The (101) surface plane of BaAg2Sn2 [No. 139] was studied in r²SCAN, where its E_surf equals 0.70 J/m2. HoNb3O6 [P6322] was studied in r²SCAN, where its theoretical density equals 7.08 g/cm³ and its signed distance to the hull of all other phases (positive above) equals -25 meV atom⁻¹. α-molybdenum trioxide was studied in rev-vdW-DF2, where its calculated energy band gap equals 1.80 eV. In the lab, it shows a band gap of 3.03 eV (orthorhombic, powder, UV-vis diffuse reflectance). Li2Ti3N4 [R-3m] was studied in r²SCAN, for the best-conducting or the mean polarisation, where its lowest plasmon energy (best-conducting or mean polarization) equals 1.89 eV. The (01-12) surface plane of Sr2PtInGaAs3 [No. 156] was studied in r²SCAN, where its E_surf equals 0.78 J/m2. Within r²SCAN, Ce3MnC3 [No. 63] is found to have a ΔEf of -0.28 eV per atom. Within r²SCAN, Sc2Nb2C3 [No. 123] is found to have a B0 of 210 GPa. The (100) surface plane of PdCu3Zn4 [No. 139] was studied in r²SCAN, where its vacuum work function equals 4.61 eV. Mg2IrTcO6 [No. 7] was studied in r²SCAN, where its cell volume per atom equals 10.5 A^3/atom. The (100) surface plane of GaTiTaO6 [No. 102] was studied in r²SCAN, where its E_surf equals 1.12 J/m2. Within AMSET without the carriers' screening of phonons (r²SCAN's bands fitted to HSE06's, with spin-orbit coupling), Bi2Te3 [P-3m1] (temperature: 600, bands: hse06, carriers: holes, doping: 19) is found to have a Fröhlich scattering fraction for holes in the impurity-free crystal at 600 K of 87 %, a hole POP scattering rate at 600 K (undoped crystal) of 130.0 per ps, an AMSET electrical conductivity at 600 K for a hole concentration of 10¹⁹ cm⁻³ of 161 S/cm and an AMSET-predicted Seebeck coefficient α at nh = 10¹⁹ cm⁻³ and T = 600 K of -42 μV K⁻¹. NaPd3Ge2 [No. 191] was studied in r²SCAN, where its calculated energy band gap equals 0.00 eV.